## VZn$_{3}$ (space group Pm-3m, cubic)
PBE results
average volume per atom: 13.9 Å³ per atom
measured: volume 14.24 Å³/atom (diffraction)

## Mn$_{3}$FeNi$_{12}$ (space group P4/mmm, tetragonal), +4.5% biaxial strain in the (001) plane
SevenNet-l3i5 (machine-learned potential) results
average volume per atom: 11.5 Å³ per atom

## ordered Ga$_{0.75}$Al$_{0.25}$As (space group Amm2, orthorhombic), +6.75% shear strain between [100] and [010]
MACE-MPA-0 (machine-learned potential) results
strain energy: 6.774 meV/atom
τ$_{shear}$: 1.343 GPa

## Nb2Ti3N5 (space group I4/mmm), +1% uniaxial strain along [100]
LDA results
N(E) within ~0.2 eV of E$_{F}$: 0.429 states/eV per atom
strain energy: 1.358 meV/atom
uniaxial stress (tension positive): 4.393 GPa